DFT results

1. MgSnN2 (Cm): HSE06 theoretical band gap Eg 1.7 eV; vs experiment: MgSnN2 (alloy, Fm-3m): band gap 2.3 eV
2. EuCuSeF (P4/nmm): PBEsol volume per atom 17 Å³ per atom; vs experiment: volume 18.14 Å³/atom (diffraction)
3. TiAlRu (#51), superlattice period 2 + 2: PBEsol density 6.583 g/cm³, average nearest-neighbor distance ⟨dNN⟩ 2.587 Å, unit cell dimension a 12.11 Å, lattice parameter b 3.843 Å, c-axis length 7.626 Å, average nearest-neighbor distance around Al (CN = 12) 2.801 Å
4. VPt (P4/mmm): r2SCAN density of states within about 0.4 eV of the Fermi energy 0.750 states/eV per atom
5. LaZrP2 (#166): RPA@r²SCAN heat of formation -1.6 eV atom⁻¹
6. Sr2Mg2BiSb (I4mm), 1 + 1 superlattice: PBEsol volume per atom 30 Å³ per atom
7. Sc4AuCu2Cd (#166): r2SCAN heat of formation -0.4 eV atom⁻¹
8. Co2AgSn (#123): PBEsol density 10.27 g/cm³, average nearest-neighbor distance ⟨dNN⟩ 2.647 Å, unit cell dimension a 4.028 Å, c-axis length 3.434 Å, average nearest-neighbor distance around Sn (CN = 12) 2.714 Å
9. LaAuIn3 (#107): r2SCAN heat of formation -0.6 eV atom⁻¹
10. PbAt2, nanosheet: HISS+SOC ionization energy 5.9 eV
11. ordered Hf0.5Zr0.5TiGe (#11), superlattice period 2 + 2: PET-OMAD-S (machine-learned potential) volume per atom 17 Å³ per atom
12. ZrTaV2GeSi (Pm), 2 + 2 superlattice: r2SCAN average nearest-neighbor distance around Ta (CN = 5) 2.664 Å, average nearest-neighbor distance around Zr (CN = 5) 2.727 Å
13. ScGaGeTe (#10), superlattice period 1 + 1: SCAN density of states within about 0.4 eV of the Fermi energy 0.390 states/eV per atom
14. In2S (#166): PBEsol heat of formation -0.3 eV atom⁻¹
15. SrIrO3 (#63): r2SCAN heat of formation -1.8 eV atom⁻¹
16. Mg2LaSmCu4 (#164), superlattice period 2 + 2: HSE06 net magnetic moment μ 0.8 μ_B/atom
17. ordered Mg0.5Zn0.5SnSb2 (#82), superlattice period 1 + 1: GW (G0W0 from r²SCAN) theoretical band gap Eg 0.7 eV
18. NiSiGe (#129), superlattice period 1 + 1: LDA density of states within about 0.4 eV of the Fermi energy 0.320 states/eV per atom
19. CuSiAsS (R3m): SCAN+rVV10 electron band mass 0.25 m₀
20. AlGaTeSSe (#9), superlattice period 1 + 1: HSE06 volume per atom 29 Å³ per atom
21. ordered CdS0.25Se0.25Te0.5 (#82): PET-MAD-S 1.6+D3(BJ) (machine-learned potential) modulus of rigidity (Hill average) 13.71 GPa, VRH Young's modulus 37.44 GPa, C11 57.01 GPa, C12 41.24 GPa, C13 41.34 GPa, C33 56.32 GPa
22. Co8FeAg (#10), superlattice period 1 + 1: PBEsol average nearest-neighbor distance around Fe (CN = 12) 2.548 Å, average nearest-neighbor distance around Ag (CN = 12) 2.567 Å
23. Zr4CoIr (#97): PET-OMat-S (machine-learned potential) C44 25.72 GPa, highest phonon frequency at q = 0 for the cell used in the calculation 189.2 cm^-1, Poisson's ratio (Voigt–Reuss–Hill average) 0.421, polycrystalline longitudinal elastic wave velocity vl 4.292 km/s, polycrystalline transverse sound velocity 1.589 km/s, Debye characteristic temperature from elastic data 199.5 K
24. Mo2C (P-3m1): MACE-MPA-0 (machine-learned potential) modulus of rigidity (Hill average) 108.0 GPa, VRH Young's modulus 286.6 GPa, C11 396.5 GPa, C12 155.3 GPa, C13 233.1 GPa, C33 491.4 GPa; vs experiment: Mo2C (Pbcn): shear modulus 139 GPa (ultrasonic pulse-echo); Mo2C (β, hcp, P63/mmc): Young's modulus 533 GPa
25. ordered LaNiSn0.5Si0.5N (#11), superlattice period 2 + 2: SevenNet-0 (machine-learned potential) modulus of rigidity (Hill average) 33.91 GPa, VRH Young's modulus 91.85 GPa, Poisson's ratio (Voigt–Reuss–Hill average) 0.354, polycrystalline longitudinal elastic wave velocity vl 4.643 km/s, polycrystalline transverse sound velocity 2.206 km/s, Debye characteristic temperature from elastic data 287.5 K
26. Ba2OTe (#129): HSE06 electron band mass 0.38 m₀
27. La2CoPdGe4Si2 (#99), superlattice period 1 + 1: MS-PBEl density of states within about 0.4 eV of the Fermi energy 0.338 states/eV per atom
28. MoAsP (Pca21), 2 + 2 superlattice: OFR2 (remark: doubtful: it includes the strain energy of another functional's geometry) heat of formation -0.4 eV atom⁻¹
29. ordered HfZrCSe0.5S0.5 (#187), superlattice period 3 + 3: PET-OMAD-S (machine-learned potential) heat of formation -1.4 eV atom⁻¹
30. NbPt3 (#139): WC density of states within about 0.4 eV of the Fermi energy 0.568 states/eV per atom
31. ordered Mg0.5Cd0.5Te (#12): MACE-MPA-0 (machine-learned potential) volume per atom 28 Å³ per atom
32. Ba2HFI2 (#115), superlattice period 1 + 1: PET-MAD-S 1.6 (machine-learned potential) volume per atom 29 Å³ per atom